{"compound": "Cu6P2Se5S3", "space_group": "Pm", "method": "r²SCAN", "electronic contribution to the dielectric constant from r2SCAN": 10.39}
{"compound": "LiYS2", "space_group": "C2/m", "method": "r²SCAN", "electronic contribution to the dielectric constant from r2SCAN": 5.55}
{"compound": "IrAsTe", "space_group": "P213", "method": "r²SCAN", "electronic contribution to the dielectric constant from r2SCAN": 16.90}
{"compound": "fergusonite lanthanum niobate", "method": "r²SCAN", "electronic contribution to the dielectric constant from r2SCAN": 4.41}
{"compound": "zinc telluride", "space_group": "P42/mnm", "experiment": "ZnTe (F-43m): electronic permittivity 7.3 (optical dielectric constant)", "method": "r²SCAN", "electronic contribution to the dielectric constant from r2SCAN": 7.31}
{"compound": "Mg3CdSe4", "space_group": "P-43m", "method": "r²SCAN", "electronic contribution to the dielectric constant from r2SCAN": 4.69}
{"compound": "rhombohedral lanthanum aluminate", "experiment": "electronic permittivity 4.51 (perovskite, single crystal, FTIR reflectivity with factorized TO-LO fit)", "method": "r²SCAN", "electronic contribution to the dielectric constant from r2SCAN": 4.40}
{"compound": "BaCaH4", "space_group": "P4/nmm", "method": "r²SCAN", "electronic contribution to the dielectric constant from r2SCAN": 3.87}
{"compound": "Cu2HfI6", "space_group": "Pc", "method": "r²SCAN", "electronic contribution to the dielectric constant from r2SCAN": 5.11}
{"compound": "CsDyZnSe3", "space_group": "Cmcm", "method": "r²SCAN", "electronic contribution to the dielectric constant from r2SCAN": 4.96}
{"compound": "ZrTeO5", "space_group": "C2/c", "method": "r²SCAN", "electronic contribution to the dielectric constant from r2SCAN": 4.24}
{"compound": "CdBe3Te4", "space_group": "I-42m", "method": "r²SCAN", "electronic contribution to the dielectric constant from r2SCAN": 7.14}
{"compound": "As6S5", "space_group": "P1", "method": "r²SCAN", "electronic contribution to the dielectric constant from r2SCAN": 6.10}
{"compound": "CuAu-ordered InAlAs2", "space_group": "P-4m2", "method": "r²SCAN", "electronic contribution to the dielectric constant from r2SCAN": 9.89}
{"compound": "BaGa2Te4", "space_group": "I422", "method": "r²SCAN", "electronic contribution to the dielectric constant from r2SCAN": 7.72}
{"compound": "KMoO3F", "space_group": "P21/m", "method": "r²SCAN", "electronic contribution to the dielectric constant from r2SCAN": 3.03}
{"compound": "Zn4GeTe5", "space_group": "Imm2", "method": "r²SCAN", "electronic contribution to the dielectric constant from r2SCAN": 9.07}
{"compound": "AlGeTe", "space_group": "P3m1", "method": "r²SCAN", "electronic contribution to the dielectric constant from r2SCAN": 12.59}
{"compound": "aluminum arsenate", "space_group": "P21/c", "method": "r²SCAN", "electronic contribution to the dielectric constant from r2SCAN": 2.97}
{"compound": "Rb12Sc3In11O26", "space_group": "R3", "method": "r²SCAN", "electronic contribution to the dielectric constant from r2SCAN": 3.89}
{"compound": "gallium(III) sulfide", "space_group": "I-4", "experiment": "Ga2S3 (γ, F-43m): electronic permittivity 5.8 (298 K, infrared reflectivity)", "method": "r²SCAN", "electronic contribution to the dielectric constant from r2SCAN": 5.26}
{"compound": "Cu2Ga2Al4TeS9", "space_group": "P1", "method": "r²SCAN", "electronic contribution to the dielectric constant from r2SCAN": 6.04}
{"compound": "CuSi2N3", "space_group": "Cmc21", "method": "r²SCAN", "electronic contribution to the dielectric constant from r2SCAN": 5.29}
{"compound": "samarium aluminate", "space_group": "Pnma", "method": "r²SCAN", "electronic contribution to the dielectric constant from r2SCAN": 4.09}